DFT results

Q: What does hybrid DFT (HSE06) give for F6MnW in R-3?
A: The average volume per atom is 16.0 A^3/atom.

Task: estimate the DFT (r2SCAN) result for In5Sn in Cmmm.
Answer: average volume per atom 26.5 A^3/atom

Task: estimate the AM05 result for barium trisulfide in P-42_1m.
Answer: average volume per atom 24.2 A^3/atom
When BaS3 (P21212) is measured, the volume is 24.16 Å³/atom (diffraction).

Q: What does PET-MAD-S 1.6 (machine-learned potential) give for hexagonal chromium disilicide?
A: The average volume per atom is 11.7 A^3/atom.
In the lab, CrSi2 (P6222) shows a volume of 12.02 Å³/atom (diffraction).

Task: estimate the MACE-MPA-0 (machine-learned potential) result for Lu4S in R-3m.
Answer: average volume per atom 26.2 A^3/atom

Q: What does LDA+U give for BaF6MnZn in P312?
A: The average volume per atom is 15.2 A^3/atom.

Task: estimate the DFT (r2SCAN) result for bismuth orthoniobate in Cmc2_1.
Answer: average volume per atom 13.9 A^3/atom
When BiNbO4 (P-1) is measured, the volume is 13.55 Å³/atom (diffraction).

Q: What does DFT (r2SCAN) give for AsCu2PPt2S4 in Cm?
A: The average volume per atom is 17.0 A^3/atom.

Q: What does hybrid DFT (HSE06) give for Rb2GeF4Br2 in I4/mmm?
A: The average volume per atom is 25.9 A^3/atom.

Q: What does DFT (LDA) give for GaNi2Pd in P4/mmm?
A: The average volume per atom is 11.8 A^3/atom.

Task: estimate the DFT (r2SCAN) result for Rb3NbSeTe3 in R3m (-2.4% biaxial strain in the (0001) plane).
Answer: average volume per atom 41.0 A^3/atom

Q: What does hybrid DFT (HSE06) give for cubic AlPt3 (uniaxial [111] strain of -1.5%)?
A: The average volume per atom is 14.5 A^3/atom.